DFT results

compound & symmetry & system & functional & bulk modulus [GPa] & observed \\
\hline
B2 NiAl & Pm-3m & - & DFT (PBE) & 161 & bulk modulus = 158 GPa \\
wurtzite InP & P63mc & - & DFT (PBE) & 59 & InP (zincblende, F-43m): bulk modulus = 71.1 GPa (300 K, derived from measured elastic constants, ultrasonic wave velocity) \\
PbGe2SiO8 & P2 & - & DFT (PBE) & 182 & - \\
rock-salt ScN & Fm-3m & - & MACE-MPA-0 (machine-learned potential) & 191 & bulk modulus = 221 GPa (powder, synchrotron XRD in a diamond anvil cell to 53.9 GPa) \\
PbSnTi2O6 & P4/mmm & - & MACE-MPA-0 (machine-learned potential) & 181 & - \\
bcc W & - & - & DFT (PBE) & 303 & bulk modulus = 300 GPa (single crystal, from single-crystal elastic constants) \\
Sb$_2$Te$_3$ & R$\bar{3}$m, No. 166 & - & DFT-LDA & 43 & bulk modulus = 44.8 GPa (single crystal) \\
CrC & P$\bar{6}$m2, No. 187 & cell parameters taken from WC & DFT (PBEsol) & 98 & - \\
rock-salt MnTe & Fm$\bar{3}$m, No. 225 & cell parameters taken from CrTe & PET-OMat-S (machine-learned potential) & 60 & unstrained MnTe (P63/mmc): bulk modulus = 54 GPa \\
WZr$_2$SnS$_8$ & C2/m, No. 12 & - & PET-OMAD-S (machine-learned potential) & 32 & - \\
NiNbMo$_2$ & Fm$\bar{3}$m, No. 225 & - & MACE-MPA-0 (machine-learned potential) & 231 & - \\
Rb$_2$Sn$_2$O$_5$ & P4/mmm, No. 123 & - & SevenNet-l3i5 (machine-learned potential) & 75 & - \\
Ru2CoNiSi8 & Cm & - & PET-OMat-S (machine-learned potential) & 161 & - \\
HfSi4C5 & Cm & - & GFN1-xTB (tight binding) & 176 & - \\
SnSi$_5$Ge$_6$ & Pmm2, No. 25 & - & SevenNet-0 (machine-learned potential) & 67 & - \\
ordered InTe$_{0.5}$Se$_{0.5}$ & R3m, No. 160 & - & PET-OMat-S+D3(BJ) (machine-learned potential) & 26 & - \\
In$_3$GaSe$_2$S$_2$ & P3m1, No. 156 & - & PBE+D3(BJ) & 30 & - \\
Fe$_7$CoPtNi$_5$ & P4mm, No. 99 & - & PET-OMat-S (machine-learned potential) & 132 & - \\
LaAlLu$_2$O$_6$ & Amm2, No. 38 & - & CHGNet 0.3.0 (machine-learned potential) & 146 & - \\
ordered InP$_{0.6}$As$_{0.4}$ & Cm, No. 8 & - & PET-OMAD-S (machine-learned potential) & 60 & - \\
SnSi$_5$C$_6$ & P3m1, No. 156 & - & GFN1-xTB (tight binding) & 201 & - \\
LaAgOSe & P3m1, No. 156 & - & SevenNet-l3i5+D3(BJ) (machine-learned potential) & 65 & - \\
Co$_2$CrGa Heusler alloy & - & - & DFT (PBEsol) & 228 & - \\
cristobalite-type BAsO$_4$ & - & - & MACE-MPA-0 (machine-learned potential) & 47 & bulk modulus = 49 GPa (powder, high-pressure X-ray diffraction) \\